{"formula": "Sc2In3Ga3N8", "sg": "P3m1", "xc": "PET-OMAD-S (machine-learned potential)", "bulk modulus B [GPa]": 148}
{"formula": "CoNi3Cu2", "sg": "P3m1", "xc": "EAM (force field)", "bulk modulus B [GPa]": 151}
{"formula": "TaS4", "sg": "P4/mcc", "xc": "r2SCAN", "bulk modulus B [GPa]": 78}
{"formula": "Rb2InBiCl6", "sg": "R3", "xc": "SevenNet-l3i5 (machine-learned potential)", "bulk modulus B [GPa]": 15}
{"formula": "Y2ScAlO6", "sg": "C2/m", "xc": "SevenNet-0 (machine-learned potential)", "bulk modulus B [GPa]": 166}
{"formula": "Ba3Ti2Se6", "sg": "I4/mmm", "xc": "PBEsol", "bulk modulus B [GPa]": 48}
{"formula": "zinc metavanadate (ZnV2O6)", "sg": "Amm2", "measured": "ZnV2O6 (monoclinic ambient phase, C2/m): bulk modulus 129 GPa (300 K, high-pressure synchrotron powder XRD)", "xc": "SevenNet-l3i5+D3(BJ) (machine-learned potential)", "bulk modulus B [GPa]": 59}
{"formula": "rock-salt LaP", "sg": "Fm-3m", "measured": "bulk modulus 67 GPa", "xc": "PET-OMAD-S (machine-learned potential)", "bulk modulus B [GPa]": 65}